DFT results

When OsO2 (P42/mnm) is calculated with HSEsol, the lattice constant a is 4.466 angstrom and the lattice parameter c is 3.155 angstrom. Measurements on it find a = 4.51, c = 3.19 Å (tetragonal).
We ran LAK on HgCr2S4 (Fd-3m) and found that its lattice constant a is 10.447 angstrom. As measured, HgCr2S4 (Fd-3m) has a = 10.237 Å (spinel).
We ran r²SCAN+D4 on half-Heusler MnNiSb (F-43m) and found that its lattice constant a is 5.869 angstrom. Measurements on it find a = 5.922 Å (C1_b).
When FeB-type LaSi (Pnma) is calculated with rVV10, the lattice constant a is 8.527 angstrom, the lattice parameter b is 4.029 angstrom and the lattice parameter c is 6.084 angstrom. Measurements on it find a = 8.38, b = 3.99, c = 6.02 Å (diffraction, on the paper's own axes).
When CsErZnSe3 (Cmcm) is calculated with optB88-vdW, the lattice constant a is 4.132 angstrom, the lattice parameter b is 15.823 angstrom and the lattice parameter c is 10.863 angstrom. Measurements on it find a = 4.117, b = 15.816, c = 10.857 Å (153 K, diffraction, on the paper's own axes).
We ran BEEF-vdW on TbB2 (P6/mmm) and found that its lattice constant a is 3.301 angstrom and its lattice parameter c is 3.906 angstrom. Experimentally, it has a = 3.296, c = 3.889 Å (diffraction).
When antifluorite K2S is calculated with r²SCAN, the lattice constant a is 7.415 angstrom. In the lab, it shows a = 7.39 Å (fluorite, X-ray diffraction).
When KTiO(AsO4) (Pna21) is calculated with revPBE+D3, the lattice constant a is 13.192 angstrom, the lattice parameter b is 6.627 angstrom and the lattice parameter c is 10.755 angstrom. Experimentally, KTiO(AsO4) (Pna21) has a = 13.103, b = 6.558, c = 10.746 Å (293 K, diffraction, on the paper's own axes).
We ran PBE+D3 on YbIn3 (Pm-3m) and found that its lattice constant a is 4.581 angstrom. As measured, YbIn3 (Pm-3m) has a = 4.611 Å (diffraction).
When Ag3CuS2 (I41/amd) is calculated with revPBE, the lattice constant a is 9.320 angstrom and the lattice parameter c is 11.453 angstrom. Experimentally, it has a = 8.671, c = 11.757 Å (diffraction).
We ran r²SCAN on perovskite KZnF3 and found that its lattice constant a is 4.046 angstrom. In experiments on it, a = 4.05 Å.
We ran LAK on Fe7C3 (Pnma) and found that its lattice constant a is 4.526 angstrom, its lattice parameter b is 7.010 angstrom and its lattice parameter c is 12.163 angstrom. In experiments on it, a = 4.537, b = 6.892, c = 11.913 Å (diffraction, on the paper's own axes).
When CdSiP2 chalcopyrite is calculated with PBE, the lattice constant a is 5.720 angstrom and the lattice parameter c is 10.588 angstrom. When it is measured, a = 5.678, c = 10.423 Å (tetragonal).
When Cs3As (P63cm) is calculated with RPBE, the lattice constant a is 11.494 angstrom and the lattice parameter c is 11.746 angstrom. In experiments on it, a = 10.783, c = 11.147 Å (single crystal, 293 K, single-crystal X-ray diffraction).
When rock-salt RbH is calculated with rVV10, the lattice constant a is 5.929 angstrom. When it is measured, a = 6.05 Å (rock salt).
When CsGdZnTe3 (Cmcm) is calculated with BLYP, the lattice constant a is 4.605 angstrom, the lattice parameter b is 17.799 angstrom and the lattice parameter c is 12.174 angstrom. Experimentally, CsGdZnTe3 (Cmcm) has a = 4.416, b = 16.715, c = 11.699 Å (153 K, diffraction, on the paper's own axes).